DFT results

PET-OMat-S (machine-learned potential) predicts that orthorhombic Sr4Au3Sn (space group Pmm2, No. 25) (remark: without LO-TO splitting) has a highest optical phonon frequency at Γ of 139 cm-1.
PBEsol gives monoclinic KNiSbBr2Cl4 (space group C2, No. 5) (remark: without LO-TO splitting) a highest optical phonon frequency at Γ of 240 cm-1.
PET-OMat-S (machine-learned potential) gives NiGe2 (space group Fm-3m) (remark: without LO-TO splitting) a highest optical phonon frequency at Γ of 199 cm-1.
PET-OMat-S (machine-learned potential) gives trigonal In3Au2Co2Sb3 (space group P3m1, No. 156) (remark: without LO-TO splitting) a highest optical phonon frequency at Γ of 195 cm-1.
PET-OMat-S (machine-learned potential) predicts that cubic Hf2CoMg (space group F-43m, No. 216) (remark: without LO-TO splitting) has a highest optical phonon frequency at Γ of 280 cm-1.
MACE-MPA-0 (machine-learned potential) gives BaMgAg5P2 (space group P4/mmm) (remark: without LO-TO splitting) a highest optical phonon frequency at Γ of 247 cm-1.
PBEsol gives YSc2AlC (space group P4/mmm) (remark: without LO-TO splitting) a highest optical phonon frequency at Γ of 450 cm-1.
r2SCAN+D3(BJ) predicts that triclinic CH3N3O2S (space group P-1, No. 2) (1 GPa) (remark: without LO-TO splitting) has a highest optical phonon frequency at Γ of 3191 cm-1.
PET-MAD-S 1.6 (machine-learned potential) gives monoclinic Pb2HgSn3S6 (space group C2/m, No. 12) (remark: without LO-TO splitting) a highest optical phonon frequency at Γ of 307 cm-1.
SevenNet-l3i5 (machine-learned potential) gives monoclinic SnPSe2 (space group P21/m, No. 11) (remark: without LO-TO splitting) a highest optical phonon frequency at Γ of 377 cm-1.
PET-OMat-S (machine-learned potential) predicts that trigonal CsCrSO6 (space group P312, No. 149) (remark: without LO-TO splitting) has a highest optical phonon frequency at Γ of 735 cm-1.
Stillinger-Weber (force field) gives trigonal CdHgSSe (space group P3m1, No. 156) (remark: without LO-TO splitting) a highest optical phonon frequency at Γ of 344 cm-1.
PBEsol gives cubic Ag3PTe4 (space group P-43m, No. 215) (remark: without LO-TO splitting) a highest optical phonon frequency at Γ of 264 cm-1.
vdW-DF3-opt1 gives monoclinic Se2F (space group C2/m, No. 12) (remark: without LO-TO splitting) a highest optical phonon frequency at Γ of 295 cm-1.
r2SCAN gives galena (PbS) (space group Fm-3m, No. 225) (+1% biaxial (110) strain at constant perpendicular cell length) (remark: without LO-TO splitting) a highest optical phonon frequency at Γ of 33 cm-1. Measurements on unstrained PbS (Fm-3m) find a highest zone-centre phonon of 65.04 cm⁻¹ (300 K, zone-centre TO phonon).
PET-OMat-S (machine-learned potential) predicts that hexagonal Sc3As2S (space group P63/mmc, No. 194) (remark: without LO-TO splitting) has a highest optical phonon frequency at Γ of 280 cm-1.
PET-OMat-S (machine-learned potential) predicts that tetragonal ZrMoSi (space group I4/mmm, No. 139) (remark: without LO-TO splitting) has a highest optical phonon frequency at Γ of 356 cm-1.
PET-OMat-S (machine-learned potential) gives tetragonal ZnY2Pd3 (space group P4/mmm, No. 123) (remark: without LO-TO splitting) a highest optical phonon frequency at Γ of 177 cm-1.
rVV10 predicts that triclinic C14H10Br4FeS9 (space group P-1, No. 2) (remark: without LO-TO splitting) has a highest optical phonon frequency at Γ of 3044 cm-1.
MACE-MPA-0 (machine-learned potential) predicts that trigonal CdBi2O6 (space group P-31m, No. 162) (remark: without LO-TO splitting) has a highest optical phonon frequency at Γ of 560 cm-1.
MACE-MPA-0 (machine-learned potential) gives Ca2SnBiO6 (space group R3) (remark: without LO-TO splitting) a highest optical phonon frequency at Γ of 549 cm-1.
PET-OMat-S (machine-learned potential) gives tetragonal NaNi2AlSe4 (space group I-42m, No. 121) (remark: without LO-TO splitting) a highest optical phonon frequency at Γ of 331 cm-1.
PET-OMAD-S (machine-learned potential) gives orthorhombic GaInBi2 (space group Ama2, No. 40) (remark: without LO-TO splitting) a highest optical phonon frequency at Γ of 172 cm-1.
EAM (force field) gives FePtPd3Cu3 (space group Pmm2) (remark: without LO-TO splitting) a highest optical phonon frequency at Γ of 241 cm-1.
SevenNet-l3i5 (machine-learned potential) gives monoclinic CoSnTe (space group P21/c, No. 14) (remark: without LO-TO splitting) a highest optical phonon frequency at Γ of 221 cm-1.
PET-OMat-S (machine-learned potential) predicts that rhombohedral Na2CdSnCl6 (space group R3, No. 146) (remark: without LO-TO splitting) has a highest optical phonon frequency at Γ of 231 cm-1.
r2SCAN+D3(BJ) gives tetragonal CS2 (space group P42/mnm, No. 136) (remark: without LO-TO splitting) a highest optical phonon frequency at Γ of 1543 cm-1. When CS2 (Cmce) is measured, the highest zone-centre phonon is 1530 cm⁻¹ (ATR infrared).
r2SCAN predicts that tetragonal CaIrFeP2 (space group I-4m2, No. 119) (remark: without LO-TO splitting) has a highest optical phonon frequency at Γ of 401 cm-1.
PBEsol predicts that tetragonal MgLa2CoC (space group P4/mmm, No. 123) (remark: without LO-TO splitting) has a highest optical phonon frequency at Γ of 710 cm-1.
PET-OMAD-S (machine-learned potential) gives tetragonal YAu4Mg2 (space group I4/mmm, No. 139) (remark: without LO-TO splitting) a highest optical phonon frequency at Γ of 389 cm-1.
BEEF-vdW gives NaHSe (space group P4/nmm) (remark: doubtful: it relaxed to a cell whose proportions differ from the given one's by over 8%; without LO-TO splitting) a highest optical phonon frequency at Γ of 2361 cm-1.
PBEsol gives monoclinic IrTaO4 (space group P2/c, No. 13) (remark: without LO-TO splitting) a highest optical phonon frequency at Γ of 767 cm-1.